Formula & Symmetry & Case & Method & Remark & Result & expt. \\
\hline
BP containing 10^18.45 Be atoms/cm³, grown at 1100 °C and anion richness 1 (0 = anion-poor, 1 = anion-rich) & - & - & our DFT code (r²SCAN) & - & log10 of the holes per cm³ 18.22; acceptor level 0.0727 eV; log10 of the solubility per cm³ 18.22; supersaturation 0.0765 eV & - \\
beta-BaZn$_{2}$As$_{2}$(103) slab & - & - & r²SCAN+rVV10 & - & ionization potential 3.86 eV & - \\
Cu2(acetylenedicarboxylate)(acetylenedicarboxylate)(difluoropyrazine) & - & - & our DFT code (PBE-D4) & - & binding of CF4 19.9 kJ/mol; binding of NF3 16.4 kJ/mol; largest sphere that fits 6.48 Å; largest sphere that passes 5.9 Å & - \\
F7 Ni1 Sc1 & P2$_{1}$, No. 4 & - & r²SCAN+U & - & density 3.80 g/cm³; energy above competing phases 24 meV/atom & - \\
Al6 Tb2 Th1 & I4$_{1}$/amd, No. 141 & - & r2SCAN & 4f levels left out & calculated band gap 0.00 eV & - \\
N4 Nb2 Y1 & C2/m, No. 12 & - & r²SCAN, with faces that PET-OMat relaxed and DFT didn't & - & formation energy of a 5 nm particle, from slabs that a learned potential alone relaxed -1.257 eV per atom & - \\
As2 K3 Sc1(100) slab & Ibam, No. 72 & - & r²SCAN+rVV10 & - & surface energy 0.29 J/m² & - \\
I2 Te2 Th1 & C2/m, No. 12 & - & vdW-DF3-opt2 & - & volume 39.0 Å³ per atom & volume = 39.44 Å³/atom (diffraction) \\
Ge1 Pd1 Pt1(212) slab & Pnma, No. 62 & - & r2SCAN & - & work function 4.98 eV & - \\
ordered Cd$_{0.5}$Zn$_{0.5}$Se$_{0.5}$S$_{0.5}$(11$\bar{2}$0) slab & R3m, No. 160 & - & r²SCAN+rVV10 & - & ionization potential 6.10 eV & - \\
Sm2YbCF4 & R-3m & - & r2SCAN & 4f moments left out; the magnetic order is undecided & largest atomic moment 0.25 μB; magnetisation 0.02 T; size of the spin polarisation at Fermi level 80 %; lead of parallel spins over the best other order 1 meV per magnetic atom & - \\
Bi2 O6 Te1 & Cmce, No. 64 & - & r2SCAN & - & energy of formation -1.25 eV per atom & - \\
Ba1 Bi2 Mg2 & P$\bar{3}$m1, No. 164 & - & HSE06 & - & energy of formation -0.77 eV per atom & - \\
Al3GaAsSb3 on In2PAs at +0.9% strain, cation first & - & - & PBEsol & - & size of the barrier's strain 0.144 % & - \\
ScGa3O6 & R3 & - & HSE06 & - & calculated band gap 5.18 eV & - \\
Cs2 I6 Na1 Sb1 & P2$_{1}$/c, No. 14 & - & HSE06 & - & calculated band gap 2.69 eV & - \\
Cs1 Hf3 Te2 & P4/mmm, No. 123 & - & r²SCAN+rVV10 & - & density 9.50 g/cm³; cohesive energy 5.05 eV/atom; states at Fermi level 0.40 per eV per atom & - \\
InP doped with zinc to a concentration of 1.5×10¹⁴ cm⁻³ at a strain of +0.6% & - & - & VASP (PBEsol) & - & binding energy 33.1 meV; rms radius 3.03 nm; freeze-out temperature 53.4 K & - \\
GaN: GaN with 2 Mg, 1 O and 2 H added, and 2 Ga and 1 N removed, in charge state −1, structure 742b0e & - & - & our DFT code (PBEsol) & - & energy from the start -1.94 eV & - \\
Al Σ5(310) with B & - & - & PBE & - & boundary energy 0.051 J/m²; work of separation 1.75 J/m²; segregation energy of the least bound solute -0.658 eV; boundary expansion 0.718 Å & - \\
Co1 Hf1 P1 & Pnma, No. 62 & - & PBEsol & - & density 11.25 g/cm³; states at Fermi level 0.12 per eV per atom & - \\
B2 C1 Lu1 Ni2 & I4/mmm, No. 139 & - & r2SCAN & - & energy of formation -0.55 eV per atom & - \\
Dy1 Ni2 Si1 & Pnma, No. 62 & ISPIN = 1 & r2SCAN & - & energy of formation -0.74 eV per atom & - \\
T1-Mo$_{5}$Si$_{3}$ & - & - & PBE & - & energy of formation -0.40 eV per atom & formation enthalpy = -310 kJ/mol, or -0.4016 eV/atom (tetragonal, 298 K) \\